First-principles data

As measured, Pt3Sn (Pm-3m) has a volume of 16.00 Å³/atom (diffraction). When L12 Pt3Sn (Pm-3m) is calculated with vdW-DF-cx, the cell volume per atom is 16.2 Å3/atom.
When Br$_2$Pb$_2$Se (R$\bar{3}$m) (-3.6% [1$\bar{1}$00] uniaxial strain) is calculated with rev-vdW-DF2, the cell volume per atom is 32.4 Å3/atom.
When AlKSeTe (P2$_1$) is calculated with PBEsol, the cell volume per atom is 31.4 Å3/atom.
As measured, C12H10Cl2HgN2O4 (P-1) at ambient pressure has a volume of 11.63 Å³/atom (298 K, diffraction). We ran PET-MAD-S 1.6+D3(BJ) (machine-learned potential) on C$_{12}$H$_{10}$Cl$_2$HgN$_2$O$_4$ (P$\bar{1}$) (at 2 gigapascals) and found that its cell volume per atom is 10.0 Å3/atom.
When BiFeO$_6$SrTi (R3) is calculated with PBEsol (remark: not the ground state), the cell volume per atom is 12.2 Å3/atom.
We ran r²SCAN on Hg$_3$Se$_3$Te$_4$Zn$_4$ (R3m) (under biaxial strain of -2% in the (0001) plane) and found that its cell volume per atom is 28.1 Å3/atom.
We ran MACE-MPA-0 (machine-learned potential) on IrMn$_3$ (I4/mmm) and found that its cell volume per atom is 12.2 Å3/atom.
We ran MACE-MPA-0 (machine-learned potential) on BaO$_5$PbZr (C2/c) (under biaxial strain of -0.5% in the (100) plane) and found that its cell volume per atom is 17.2 Å3/atom.
We ran HSE06 on Ba$_2$HfOS$_3$ (Immm) (under biaxial strain of -1% in the (001) plane) and found that its cell volume per atom is 23.6 Å3/atom.
In experiments on C14H12N2O4 (P-1) at ambient pressure, the volume is 9.58 Å³/atom (150 K, diffraction). We ran rVV10 on C$_{14}$H$_{12}$N$_2$O$_4$ (P$\bar{1}$) (at 3 gigapascals) and found that its cell volume per atom is 7.9 Å3/atom.
We ran r²SCAN on I$_2$MgO$_2$Sr$_2$ (C2/m) and found that its cell volume per atom is 25.1 Å3/atom.
When Ge$_3$Si$_4$Sn (Amm2) (at 1 gigapascals) is calculated with rSCAN, the cell volume per atom is 22.6 Å3/atom.
We ran r2SCAN+rVV10 on Sn2PtTe6 (P-3m1) (-3.6% biaxial strain in the (10-10) plane) and found that its cell volume per atom is 28.4 Å3/atom.
In the lab, Si2U (P6/mmm) shows a volume of 20.08 Å³/atom (diffraction). When β-Si$_2$U (P6/mmm) is calculated with r²SCAN (remark: doubtful: the cell isn't fully relaxed), the cell volume per atom is 18.1 Å3/atom.
In the lab, unstrained Bi (R-3m) shows a volume of 34.99 Å³/atom (4 K, diffraction). We ran PBEsol on Bi-IV (+1.5% [001] uniaxial strain) and found that its cell volume per atom is 31.0 Å3/atom.
We ran r²SCAN on V2MoGe2 (P4/mbm) (+2% biaxial strain in the (110) plane) and found that its cell volume per atom is 14.7 Å3/atom.
When AsAuC$_2$Ti$_4$ (P$\bar{6}$m2) is calculated with PET-OMat-S (machine-learned potential), the cell volume per atom is 13.7 Å3/atom.
We ran MACE-MPA-0 (machine-learned potential) on Pd2MnGa (Fm-3m) (at 20 GPa) and found that its cell volume per atom is 13.5 Å3/atom.
Experiment gives unstrained ZnSnAs2 (I-42d) a volume of 25.04 Å³/atom (diffraction). When chalcopyrite ZnSnAs2 (I-42d) (+1.5% biaxial strain in the (001) plane) is calculated with LDA, the cell volume per atom is 24.8 Å3/atom.
We ran GAM on Cs2SiH6 (Fm-3m) (-1% uniaxial strain along [001]) and found that its cell volume per atom is 18.2 Å3/atom.
When AtBr$_2$F (Cmc2$_1$) is calculated with r2SCAN+D3(BJ), the cell volume per atom is 29.1 Å3/atom.
When AlAuBaF$_6$ (P312) (at 1.5 gigapascals) is calculated with HSE06, the cell volume per atom is 16.2 Å3/atom.
When CaGe$_2$IrMn (I$\bar{4}$m2) is calculated with PBEsol, the cell volume per atom is 17.2 Å3/atom.
We ran LDA on Cu$_4$MoNi$_3$ (P$\bar{4}$m2) and found that its cell volume per atom is 11.1 Å3/atom.
In experiments on CaN2Si (Pbca), the volume is 12.11 Å³/atom (150 K, diffraction). When CaN$_2$Si (I$\bar{4}$2d) is calculated with r²SCAN, the cell volume per atom is 12.0 Å3/atom.
When NbGe7C8 (P3m1) is calculated with r²SCAN, the cell volume per atom is 12.2 Å3/atom.
We ran MACE-MPA-0 (machine-learned potential) on CdCeCu$_2$ (P6$_3$/mmc) and found that its cell volume per atom is 20.0 Å3/atom.
We ran r²SCAN on Ni$_3$PtSe$_6$ (R3) and found that its cell volume per atom is 18.1 Å3/atom.
When BaPdSe2O6 (C2/c) is calculated with r²SCAN, the cell volume per atom is 17.3 Å3/atom.
We ran HSE12s+SOC on Ta$_3$W (Immm) and found that its cell volume per atom is 17.5 Å3/atom.
When BGaV$_2$ (P6$_3$/mmc) is calculated with AM05, the cell volume per atom is 12.1 Å3/atom.
When Mg$_2$NY$_6$ (Fm$\bar{3}$m) (under biaxial strain of -1.6% in the (001) plane) is calculated with MACE-MPA-0 (machine-learned potential), the cell volume per atom is 26.4 Å3/atom.